LaB12 (001) in Fm-3m, 7.6 Å film | PBE | average distance from each atom to its closest neighbor: 1.761 Å | z_max − z_min of the slab's atomic positions: 5.855 Å | minimum interatomic distance: 1.642 Å
CuGa2SiN4 in P-6m2, Sb substituting for Si, 1 in 4 | PBEsol | a: 3.231 Å | lattice constant c: 9.412 Å | mean dopant–neighbour distance over the 5 closest atoms: 2.059 Å | relative change in volume per atom: 3.361 %
Ge2Si in P3m1, neutral Ge_Si (site 2 of 4), 36-atom cell | PBEsol | average nearest-neighbor outward relaxation at the defect site: 0.039 Å | largest atomic shift in the host crystal: 0.042 Å
Nb2FeNiS2 in Pm, Sb substituting for Nb (site 2 of 2), 12.5% Sb | PBE (remark: doubtful) | a: 4.922 Å | lattice constant b: 3.606 Å | lattice constant c: 5.118 Å | mean dopant–neighbour distance over the 8 closest atoms: 2.744 Å | relative change in volume per atom: 2.145 %
AlB2-type ScB2 in P6/mmm | PBE | DOS within ~0.2 eV of EF: 0.304 states/eV per atom | mean Fermi velocity ⟨vF⟩: 6.015 10⁵ m/s
Ge2SSe in Pmc2_1, 2D slab, 1 layer | HSE06@PBE | calculated VBM–CBM gap: 1.83 eV; vs observed: bulk Ge2SSe (alloy, Pnma): band gap 1.28 eV (optical absorption)
CoPd in R-3m | PBEsol | DOS within ~0.2 eV of EF: 1.097 states/eV per atom | mean Fermi velocity ⟨vF⟩: 3.546 10⁵ m/s | DOS spin polarization near EF: -74.01 % | maximum spin magnetic moment on a single atom: 1.882 μB; vs observed: CoPd (phase not stated): ordered moment 1.97 μB (for Co, neutron diffraction)
Au in Fm-3m, (001) surface, 12.4 Å film | PBEsol | DOS within ~0.2 eV of EF: 0.271 states/eV per atom
Sc2Sn2O7 in Fd-3m, neutral Sc_i, 44-atom cell, from the pure elements | PET-OMat-S (machine-learned potential) | defect formation energy: 3.04 eV
Hf3ZrO8 in Pmm2, Y_Hf (site 1 of 2), 1 in 6 | SCAN (remark: doubtful) | total magnetic moment per cell: 0.985 μB
Ti2BC in P21/m, (100) surface, 13.1 Å film | rev-vdW-DF2 (remark: doubtful: it includes the strain energy of another functional's geometry) | surface energy per unit area: 1.93 J m⁻²
Li2LuIn in Fm-3m, neutral V_In, 32-atom cell | PBE | average nearest-neighbor outward relaxation at the defect site: -0.032 Å | largest atomic shift in the host crystal: 0.111 Å
beta-Si3N4 (0001) in P6_3/m, 7.3 Å film | SevenNet-l3i5 (machine-learned potential) | surface energy per unit area: 2.71 J m⁻²; vs observed: Si3N4 (phase not stated): mean surface energy 1.8 J/m² (clean powder surface)
Al4BAs5 in Cm, neutral As vacancy (site 3 of 5), 30-atom cell | MS2 | total magnetic moment per cell: 0.996 μB | maximum spin magnetic moment on a single atom: 0.049 μB
Cd5SSe2Te2 (11-20) in R3m, 8.9 Å film | PBE | ionisation energy: 5.54 eV
GeSb2SeTe3 in R3m, 2D slab, 2 layers | r2SCAN+rVV10 (remark: doubtful: it includes the strain energy of another functional's geometry) | cleaving energy: 0.41 J m⁻²